Calculated properties

tetragonal TaRu intermetallic (space group P4/mmm), +1.2% uniaxial strain along [100]
functional: DFT-PBE
volume: 16 Å³/atom
lab value: unstrained TaRu (P4/mmm): volume 15.37 Å³/atom (diffraction)

tetragonal calcium nickel silicide (CaNi<sub>2</sub>Si<sub>2</sub>) (space group I4/mmm)
functional: DFT-PBEsol
volume: 15 Å³/atom

rhombohedral lithium hexafluoroarsenate (space group R-3)
functional: DFT-PBEsol
remark: doubtful
volume: 12 Å³/atom

monoclinic magnesium zinc oxide (Mg<sub>3</sub>Zn<sub>5</sub>O<sub>8</sub>) (space group Pm), Pm order with 42% unlike pairs
functional: optB88-vdW
volume: 12 Å³/atom

orthorhombic boron nitride (space group Fmm2), -3% uniaxial strain along [001]
functional: rev-vdW-DF2
volume: 9 Å³/atom
lab value: unstrained BN (F-43m): volume 5.91 Å³/atom (diffraction)

monoclinic TlBiOSe (space group C2/m)
functional: DFT-PBE
volume: 24 Å³/atom

2H-CuAlO2 (space group P63/mmc)
functional: DFT-PBEsol
volume: 10 Å³/atom
lab value: volume 9.99 Å³/atom (diffraction)

trigonal ruthenium molybdenum silicide (RuMo<sub>2</sub>Si<sub>6</sub>) (space group P-3m1), at 1.5 GPa
functional: MACE-MPA-0 (machine-learned potential)
volume: 15 Å³/atom

hexagonal LiCdSn intermetallic (space group P6<sub>3</sub>/mmc)
functional: PET-OMAD-S (machine-learned potential)
volume: 22 Å³/atom

ScHS2 (space group Cmc21), +1% biaxial strain in the (010) plane
functional: PBE+D3(BJ)
volume: 19 Å³/atom

β-lead dioxide
functional: DFT (LDA)
volume: 13 Å³/atom
lab value: volume 13.88 Å³/atom (diffraction)

trigonal Sn<sub>2</sub>Ge<sub>5</sub>Si (space group P3m1), +1.5% uniaxial strain along [0001]
functional: PET-OMat-S (machine-learned potential)
volume: 27 Å³/atom

trigonal Cd<sub>6</sub>S<sub>3</sub>SeTe<sub>2</sub> (space group P3m1), -0.75% uniaxial strain along [11-20]
functional: PET-OMAD-S (machine-learned potential)
volume: 28 Å³/atom

cubic tantalum germanide (TaGe) (space group F-43m)
functional: MACE-MPA-0 (machine-learned potential)
volume: 24 Å³/atom

orthorhombic lutetium tantalate (space group Cmmm)
functional: WC
volume: 13 Å³/atom
lab value: LuTaO4 (P2/c): volume 11.92 Å³/atom (diffraction)

orthorhombic yttrium scandium aluminum nitride (Y<sub>3</sub>Sc<sub>4</sub>AlN<sub>8</sub>) (space group Pmmm)
functional: DFT-PBEsol
volume: 12 Å³/atom

orthorhombic VCu<sub>2</sub>Sn intermetallic (space group Ama2)
functional: MACE-MPA-0 (machine-learned potential)
volume: 15 Å³/atom

monoclinic indium gallium aluminum antimonide (InGa<sub>2</sub>AlSb<sub>4</sub>) (space group Cm), at 4.5 GPa
functional: DFT-PBE
volume: 29 Å³/atom

trigonal Hg<sub>3</sub>STe<sub>2</sub> (space group P3m1), -0.75% uniaxial strain along [0001]
functional: PET-OMAD-S (machine-learned potential)
volume: 31 Å³/atom

monoclinic tin molybdenum selenide (SnMoSe<sub>4</sub>) (space group P2/m)
functional: rev-vdW-DF2
volume: 23 Å³/atom

Mg4SSeTe2 (space group P-42m)
functional: DFT (LDA)
volume: 28 Å³/atom

rhombohedral W<sub>4</sub>SeS<sub>7</sub> (space group R3m), +0.5% biaxial strain in the (0001) plane
functional: SevenNet-l3i5+D3(BJ) (machine-learned potential)
volume: 18 Å³/atom

tetragonal MnFePt<sub>3</sub>Ni<sub>3</sub> intermetallic (space group P-4m2), +1.5% biaxial strain in the (001) plane
functional: MACE-MPA-0 (machine-learned potential)
volume: 14 Å³/atom

tetragonal SnSi<sub>2</sub>Ge<sub>3</sub> (space group I-4m2)
functional: PET-MAD-S 1.6 (machine-learned potential)
volume: 24 Å³/atom